Simulation summary

- CaLaNi2Si4 (Amm2), +1% biaxial strain in the (100) plane: TM density of states within about 0.2 eV of the Fermi level 0.426 states/eV per atom
- PdCuAsO (P4/nmm, #129): MS-PBEl density of states within about 0.2 eV of the Fermi level 0.541 states/eV per atom
- ordered Mo0.25W0.75 (Immm, #71), (010) plane strained biaxially by +2%, remaining dimensions unchanged: HSEsol density of states within about 0.2 eV of the Fermi level 0.347 states/eV per atom, mean Fermi velocity 8.403 10⁵ m/s, energy relative to the unstrained cell 28.56 meV/atom, mean in-plane stress, positive in tension 14.15 GPa
- Ta3Cr (P4/mmm), -2% biaxial strain in the (100) plane: r2SCAN+SOC density of states within about 0.2 eV of the Fermi level 1.142 states/eV per atom, mean Fermi velocity 4.475 10⁵ m/s, energy relative to the unstrained cell 9.289 meV/atom, mean in-plane stress, positive in tension -5.009 GPa
- AgAl7 (P4/mmm, #123): DFT-HSE06 (remark: doubtful) density of states within about 0.2 eV of the Fermi level 0.311 states/eV per atom
- AuMnSb (P4/nmm, #129): DFT-HSE06 (remark: not the ground state) density of states within about 0.2 eV of the Fermi level 0.192 states/eV per atom, spin polarisation near the Fermi level -1.51 %, largest spin moment on one atom 4.640 μB [lab value: AuMnSb (F-43m): ordered moment 4.2 μB (for Mn)]
- W2TaMo3 (Cmm2, #35): r2SCAN+SOC density of states within about 0.2 eV of the Fermi level 0.444 states/eV per atom
- YZrZn2 (Amm2, #38): DFT-HSE06 density of states within about 0.2 eV of the Fermi level 0.856 states/eV per atom, mean Fermi velocity 2.668 10⁵ m/s